DFT results

[GFN1-xTB (tight binding)] ordered Al₀.₇₅In₀.₂₅P in No. 215: atomic volume = 22.6 Å³ per atom
[PET-OMat-S (machine-learned potential)] Co₂NiSi₆ in No. 164: atomic volume = 12.9 Å³ per atom
[MACE-MPA-0+D3(BJ) (machine-learned potential)] SrH₄O₃ in No. 26: atomic volume = 9.5 Å³ per atom
[PBE+D3] beta-AlH₃: atomic volume = 11.4 Å³ per atom [experiment: AlH3 (Pnnm): volume 9.52 Å³/atom (293 K, diffraction)]
[EAM (force field)] PdNiAl₃ in No. 156: atomic volume = 16.5 Å³ per atom
[r2SCAN] ordered Nb₃Al₀.₅Ga₀.₅ in No. 200: atomic volume = 17.3 Å³ per atom
[PBE] W₅Mo in No. 65: atomic volume = 16.1 Å³ per atom
[LDA] PdPtSe₂S₂ in No. 2 (remark: doubtful: it relaxed to a cell whose proportions differ from the given one's by over 8%): atomic volume = 19.2 Å³ per atom
[PBEsol] C in Fd-3m: atomic volume = 5.6 Å³ per atom [experiment: volume 5.67 Å³/atom (diffraction)]
[PET-OMat-S (machine-learned potential)] Ge₂BiSbSe₅ in No. 8: atomic volume = 27.9 Å³ per atom
[PET-OMAD-S (machine-learned potential)] In3Ga2P4As in R3m: atomic volume = 23.8 Å³ per atom
[PBE] Li2Ge2TaNbO10 in P21/m: atomic volume = 12.6 Å³ per atom
[SevenNet-l3i5 (machine-learned potential)] W₂MoSi₆ in No. 21: atomic volume = 13.6 Å³ per atom
[MACE-MPA-0+D3(BJ) (machine-learned potential)] ordered Mg₀.₂₅Zn₀.₇₅S₀.₇₅Se₀.₂₅ in No. 38: atomic volume = 21.0 Å³ per atom
[PBE] Li₂AgNbS₄ in No. 111: atomic volume = 28.1 Å³ per atom
[PET-OMat-S (machine-learned potential)] Sn₃SeTe₂ in No. 164: atomic volume = 31.1 Å³ per atom
[PBEsol] TaSiC₂ in No. 186: atomic volume = 12.2 Å³ per atom
[PET-OMAD-S (machine-learned potential)] ZrTa₃C₄ in No. 221: atomic volume = 11.3 Å³ per atom
[r2SCAN] In₂AlP₂As in No. 8: atomic volume = 24.6 Å³ per atom
[PBE] ordered Mg₀.₇₅Zn₀.₂₅O in No. 166: atomic volume = 9.8 Å³ per atom
[PBEsol] zinc-blende CdS: atomic volume = 24.8 Å³ per atom [experiment: volume 24.81 Å³/atom (diffraction)]
[PBEsol] Zn8SeS6O in F-43m: atomic volume = 18.6 Å³ per atom
[PET-OMat-S (machine-learned potential)] GdZn in Pm-3m: atomic volume = 23.5 Å³ per atom [experiment: volume 23.68 Å³/atom (diffraction)]
[PBEsol] ordered W₀.₅Mo₀.₅N in No. 25: atomic volume = 10.0 Å³ per atom